formula, space group, case, functional, remark, highest phonon wavenumber at q = 0 (without LO–TO splitting) [cm^-1], observed
CdI2-type SnSe2, -, -1.5% [1-100] uniaxial strain, revPBE+D3(BJ), without LO-TO splitting, 245, -
Ca2TiSnO6, P4mm, on the lattice of Pb2TiSnO6, GGA-PBEsol, without LO-TO splitting, 775, -
Hf2TiS3Se3, "P3m1, #156", -, PET-OMAD-S+D3(BJ) (machine-learned potential), without LO-TO splitting, 341, -
Zn3In2GeO8, "Cm, #8", -, SevenNet-0 (machine-learned potential), without LO-TO splitting, 711, -
cubic SrTiO3, "Pm-3m, #221", +0.8% [111] uniaxial strain, rigid-ion Morse (force field), without LO-TO splitting, 692, "unstrained SrTiO3 (cubic perovskite, Pm-3m): highest zone-centre phonon = 544 cm⁻¹ (single crystal, 300 K, infrared ellipsometry)"
delta-WN, P-6m2, at 16 GPa, PET-MAD-S 1.6 (machine-learned potential), without LO-TO splitting, 483, -
L12 HfRh3, -, under biaxial strain of -1.2% in the (001) plane, rev-vdW-DF2, without LO-TO splitting, 213, -
PTaO4, Cmmm, -, PET-OMAD-S (machine-learned potential), without LO-TO splitting, 767, -
MoAl, Cmmm, +3% uniaxial strain along [100], GGA-PBEsol, without LO-TO splitting, 358, -
ScInSiS, P3m1, -, r2SCAN+rVV10, without LO-TO splitting, 330, -
Pt2ZnSe3, P-3m1, -, PET-OMat-S (machine-learned potential), without LO-TO splitting, 234, -
MnZnTe2, "P-3m1, #164", -, optB88-vdW, not the ground state; without LO-TO splitting, 160, -
PbZnSeTe, P3m1, -, GGA-PBEsol, without LO-TO splitting, 204, -
NbW2, "Fmmm, #69", -, GGA-PBEsol, without LO-TO splitting, 225, -
Mg2CdZn3S6, P3m1, -, MACE-MPA-0 (machine-learned potential), without LO-TO splitting, 355, -
ZnSn4S5, "I4/mmm, #139", -, SevenNet-l3i5 (machine-learned potential), without LO-TO splitting, 298, -